First-principles data

With MACE-MPA-0 (machine-learned potential), we obtain for AlN in F-43m a Hill shear modulus of 116.0 GPa, a Hill Young's modulus EH of 293.1 GPa, a C11 of 298.6 GPa, a C12 of 160.4 GPa, a C44 of 164.2 GPa and a Poisson's ratio from the Hill-averaged bulk and shear moduli of 0.263. In the lab, AlN (P63mc) shows a shear modulus of 137 GPa (ceramic, 298 K) and a Poisson's ratio of 0.234 (polycrystal, ultrasonic). In the lab, AlN (wurtzite, P63mc) shows a Young's modulus of 300 GPa (ceramic). With DFT (LDA), we obtain for fluorite-type MgF2 in Fm-3m, no. 225 a cell volume per atom of 9.7 A^3/atom. In experiments on MgF2 (P42/mnm), the volume is 10.87 Å³/atom (diffraction). With DFT-PBEsol, we obtain for the (0001) C40 TaSi2 surface in P6_222, no. 180 (slab thickness = 8.7 Å) a DOS near EF (about ±0.2 eV) of 0.763 states/eV per atom. With PET-OMAD-S (machine-learned potential), we obtain for the neutral C self-interstitial in ordered Ta0.5Nb1.5VC3 in C2/m, no. 12 (relative to the pure elements, supercell of 36 atoms) a defect formation energy of 2.80 eV.